First-principles data

The neutral Cu_{i} defect in SiGe (P-3m1) (supercell size: 36 atoms, chemical potential limit: Si-rich) was studied in DFT (PBE) (remark: doubtful), where its E_form equals 1.34 eV.
Within rSCAN, the (110) surface of chalcopyrite AgGaS2 (I-42d) (8.2 Å film) (remark: doubtful: it includes the strain energy of another functional's geometry) is found to have a surface energy γ of 0.45 J m-2.
In the lab, BN (hexagonal layered, P63/mmc) shows a smallest direct gap of 6.36 eV (film, 300 K, photocurrent excitation spectroscopy). A freestanding sheet of BN (boron nitride) (P-6m2) (2-layer-thick film) was studied in HSE06 hybrid DFT, where its calculated Eg (direct) equals 5.899 eV.
A (11-20) slab of Ga2AsBi (R3m) (8.4 Å thick film) was studied in DFT-LDA, where its avg. NN distance rNN equals 2.495 Å, its slab thickness between the outermost nuclei equals 7.386 Å and its minimum nearest-neighbour distance equals 2.422 Å.
Within DFT (PBEsol), the In_{Si} defect (next to 1 Co and 3 Ni) in Co2NiSi6 (P-3m1) (with 16.7% indium) is found to have a cell parameter a of 3.786 Å, a cell length c of 10.01 Å, a ⟨d⟩ from the doped site to its 4 NNs of 2.578 Å and a lattice volume change on a per-atom basis of 9.610 %.
Within PBEsol+U, Cu4IBr3 (P-43m) is found to have a me* of 0.19 m0.
Mg2CdCl6 (P-31m) was studied in SevenNet-0+D3(BJ) (machine-learned potential), where its volume equals 23.6 A^3/atom.
Within MACE-MPA-0 (machine-learned potential), the neutral Ge_{i} defect in GeSi9 (Cm) (supercell size: 30 atoms, chemical potential limit: Ge-rich) is found to have an E_form of 3.23 eV.